{"formula": "SrHOBr(0 1 0)", "sg": "C2/m", "case": "8.5 Å film", "xc": "HISS", "calculated smallest direct gap [eV]": 6.125}
{"formula": "SnGe4Si", "sg": "Cm", "xc": "HSE12s", "calculated smallest direct gap [eV]": 0.920}
{"formula": "In2Ga2S5Se", "sg": "C2", "xc": "r2SCAN", "calculated smallest direct gap [eV]": 0.614}
{"formula": "Mg2Sn2GeO8", "sg": "C2/m", "xc": "PBEsol", "calculated smallest direct gap [eV]": 2.370}
{"formula": "MgCd3Zn2S6(10-10)", "sg": "P31m", "case": "12.0 Å film", "xc": "vdW-DF-cx", "calculated smallest direct gap [eV]": 2.241}
{"formula": "Pb2HgS3(0 0 1)", "sg": "C2/m", "case": "12.0 Å film", "xc": "HSE06", "calculated smallest direct gap [eV]": 2.013}
{"formula": "BaCa3Ge2(1 1 0)", "sg": "Pmc21", "case": "4.3 Å film", "xc": "HSE06", "remark": "doubtful: the gap is so narrow that the bands may be crossed or inverted", "calculated smallest direct gap [eV]": 0.187}
{"formula": "ScSeS(0 1 0)", "sg": "P-1", "case": "9.6 Å film", "xc": "HISS", "calculated smallest direct gap [eV]": 2.994}
{"formula": "NaCd2InS4(1 0 0)", "sg": "I-42m", "case": "6.0 Å film", "xc": "r2SCAN", "calculated smallest direct gap [eV]": 1.973}
{"formula": "Rb2K2CdP2(11-20)", "sg": "R-3m", "case": "11.6 Å film", "xc": "HSE06", "calculated smallest direct gap [eV]": 1.008}
{"formula": "RbAuSe", "sg": "Cmcm", "xc": "LDA", "calculated smallest direct gap [eV]": 1.757}
{"formula": "Fr5HF4", "sg": "I4/m", "case": "(001) surface, 9.2 Å film", "xc": "HISS", "calculated smallest direct gap [eV]": 3.600}
{"formula": "SrCaHgP2", "sg": "Cmc21", "xc": "vdW-DF-C09", "calculated smallest direct gap [eV]": 0.579}
{"formula": "La2Hf2O5Se2(1 0 1)", "sg": "I4/mmm", "case": "4.0 Å film", "xc": "HISS+SOC", "calculated smallest direct gap [eV]": 3.623}
{"formula": "NiO2", "sg": "P63mc", "case": "sheet, 1 layer", "xc": "LDA", "calculated smallest direct gap [eV]": 1.498}
{"formula": "Cd4HgTe5(0 1 0)", "sg": "Cm", "case": "6.9 Å film", "xc": "r2SCAN", "calculated smallest direct gap [eV]": 1.678, "expt.": "bulk Cd4HgTe5 (alloy, F-43m): band gap 1.05 eV (300 K, optical transmission)"}
{"formula": "Fr2SnI4", "case": "(100) film, about 9 Å thick (on the ordered crystal's own axes), with Br for the outermost I", "xc": "HISS", "calculated smallest direct gap [eV]": 2.100}
{"formula": "Cd2Zn2Se3Te(11-20)", "sg": "R3m", "case": "4.2 Å film", "xc": "r2SCAN", "calculated smallest direct gap [eV]": 2.432}
{"formula": "Mg2GeSiN4", "sg": "Pmn21", "case": "(010) surface, 11.4 Å film", "xc": "PBEsol+D3(BJ)", "calculated smallest direct gap [eV]": 2.055}
{"formula": "MgSnAt4", "sg": "C2/m", "case": "nanosheet, 2 layers", "xc": "r²SCAN+D3(BJ)", "calculated smallest direct gap [eV]": 2.200}
{"formula": "Cs2HfCl4Br2", "sg": "C2/m", "xc": "PBEsol", "calculated smallest direct gap [eV]": 3.711}
{"formula": "SrGeN2(1 1 0)", "sg": "I-42d", "case": "8.0 Å film", "xc": "PBEsol", "calculated smallest direct gap [eV]": 1.749}
{"formula": "RbSb(0 0 1)", "sg": "P212121", "case": "12.7 Å film", "xc": "HISS", "calculated smallest direct gap [eV]": 1.470, "expt.": "bulk RbSb (P212121): band gap 0.88 eV"}
{"formula": "BZrN2Cl(1 0 0)", "sg": "I-4m2", "case": "5.9 Å film", "xc": "r2SCAN", "calculated smallest direct gap [eV]": 2.271}
{"formula": "KAg2PSe4", "sg": "I-42m", "xc": "HISS", "calculated smallest direct gap [eV]": 2.382, "hole mass (harmonic mean over directions) [m_e]": 0.519}
{"formula": "BaCaS2(11-20)", "sg": "P63/mmc", "case": "8.3 Å film", "xc": "HISS", "calculated smallest direct gap [eV]": 3.445}
{"formula": "UPb2TeO8(0 0 1)", "sg": "P21/c", "case": "4.0 Å film", "xc": "HSE06", "calculated smallest direct gap [eV]": 3.784}
{"formula": "HfSeTe", "sg": "Cm", "case": "nanosheet, 1 layer", "xc": "HSE06+D3(BJ)", "calculated smallest direct gap [eV]": 0.517}
{"formula": "Sc3AuO6(1 0 0)", "sg": "P-1", "case": "12.7 Å film", "xc": "r2SCAN", "calculated smallest direct gap [eV]": 2.435}
{"formula": "LiCl", "sg": "F-43m", "xc": "WC", "calculated smallest direct gap [eV]": 5.850, "expt.": "LiCl (Fm-3m): band gap 9.4 eV"}
{"formula": "Si4C3Ge(1 0 0)", "sg": "Pmn21", "case": "8.0 Å film", "xc": "HSE06", "calculated smallest direct gap [eV]": 1.246}
{"formula": "Te2As2S", "sg": "R-3m", "xc": "r²SCAN+rVV10", "calculated smallest direct gap [eV]": 0.803}